Simulation summary

r2SCAN meta-GGA gives GeP2 (germanium diphosphide) (P-42_1m) a volume of 21.7 Å³ per atom.

DFT (PBE) predicts that scheelite-type RbTcO4 (I41/a) has a volume of 20.2 Å³ per atom. In the lab, it shows a volume of 18.70 Å³/atom (diffraction).

r²SCANh gives Li1 Na1 S1 (F-43m) a ΔH_f of -1.34 eV per atom.

r2SCAN meta-GGA predicts that Ac3 Bi2 Sb1 (P-3m1) has a computed energy band gap of 0.00 eV.